First-principles data

crystal; space group; case; observed; method; remark; atomic volume [Å3/atom]
CHg2OSr; P3m1; -; -; DFT-PBEsol; -; 18.6
alpha-BeBr2; -; uniaxial [001] strain of -1.2%; unstrained BeBr2 (Ibam): volume 26.77 Å³/atom (diffraction); DFT (LDA); -; 24.0
LaNbO6Pb2; Amm2; +1.5% (001) biaxial strain; -; MACE-MPA-0+D3(BJ) (machine-learned potential); -; 18.0
CaPSY; P4/mmm; -2.4% (100) biaxial strain; -; MACE-MPA-0 (machine-learned potential); -; 22.3
HfO6Pb2Ti; P4mm; -; -; DFT-PBEsol; -; 13.3
Cu2O4Sn; I-42m; -; -; PBEsol+U; -; 12.0
GaInN2; Cm; -; -; PET-OMat-S (machine-learned potential); -; 13.8
Pb4S3Se; R-3m; -1% (0001) biaxial strain; -; DFT-PBEsol; -; 26.0
CaO6PbTiZr; Pm; +3% (010) biaxial strain; -; MACE-MPA-0+D3(BJ) (machine-learned potential); -; 14.4
stannite-type Cu2S4SnZn; -; uniaxial [001] strain of +0.5%; unstrained Cu2S4SnZn (I-4): volume 20.02 Å³/atom (293 K, diffraction); MACE-MPA-0 (machine-learned potential); -; 20.4
HfN3Ti2; I4/mmm; +2.25% (001) biaxial strain; -; PET-MAD-S 1.6 (machine-learned potential); -; 10.8
AsF5; I4/m; -1.6% (001) biaxial strain; unstrained AsF5 (P63/mmc): volume 15.42 Å³/atom (diffraction); PBE+D3(BJ); doubtful; 13.3